Calculated properties

With MS2, we obtain for ilmenite (iron(II) titanate) an isotropic shear modulus of 97.9 GPa, an isotropic Young's modulus of 257 GPa, an isotropic Poisson's ratio of 0.314, an elastic constant C11 of 381 GPa, an elastic constant C12 of 204 GPa and an elastic constant C13 of 164 GPa.
With vdW-DF3-opt2, we obtain for rock-salt sodium bromide a volume of 25.9 Å³ per atom. Measurements on NaBr (Fm-3m) find a volume of 26.64 Å³/atom (diffraction).
With LDA, we obtain for niobium tin carbide MAX phase [P6₃/mmc, hexagonal] a volume of 15.3 Å³ per atom.
With PBEsol, we obtain for YIG [Ia3̄d, cubic] a longitudinal speed of sound of 6.86 km/s, a transverse speed of sound of 3.58 km/s and a Debye temperature of 529 K. As measured, it has a longitudinal speed of sound of 7.193 km/s (garnet, 293 K, Hill average of single-crystal elastic constants, ultrasonic pulse), a transverse speed of sound of 3.886 km/s (garnet, cubic, 293 K, Hill average of single-crystal constants, ultrasonic pulse) and a Debye temperature of 562 K (garnet, from elastic constants).
With rev-vdW-DF2, we obtain for cesium thiocyanate [Pnma, orthorhombic] a longitudinal speed of sound of 2.68 km/s, a transverse speed of sound of 1.33 km/s and a Debye temperature of 145 K. Measurements on it find a Debye temperature of 132 K (from elastic constants, from room-temperature ultrasonic elastic constants).
Calculations on neodymium gallate [Pnma, orthorhombic] with PBE0 (remark: the highest of several in any direction) yield a LO phonon at Γ of 652 cm⁻¹.
Calculations on geikielite (magnesium titanate) with r2SCAN0 (remark: the highest polar mode's) yield a TO phonon at Γ of 744 cm⁻¹.
With RPBE, we obtain for Lu [P63/mmc] a longitudinal speed of sound of 2.92 km/s, a transverse speed of sound of 1.74 km/s and a Debye temperature of 183 K. In the lab, it shows a longitudinal speed of sound of 2.765 km/s (293 K), a transverse speed of sound of 1.574 km/s (293 K) and a Debye temperature of 185 K (0 K, from elastic constants).
Calculations on vacancy-ordered double perovskite Cs2TeBr6 [Fm-3m] with r2SCAN0 yield a formation energy of -1.25 eV per atom.
Calculations on KSb₅S₈ [Pc, monoclinic] with r2SCAN+D4 yield a volume of 26.1 Å³ per atom.
Calculations on LuCd₄O(BO₃)₃ [Cm, monoclinic] with LDA yield a volume of 11.2 Å³ per atom. Measurements on it find a volume of 11.77 Å³/atom (293 K, diffraction).
Calculations on Ti2InC [P63/mmc] with vdW-DF3-opt2 yield an elastic constant C33 of 256 GPa, an elastic constant C44 of 90.3 GPa and an elastic constant C66 of 112 GPa.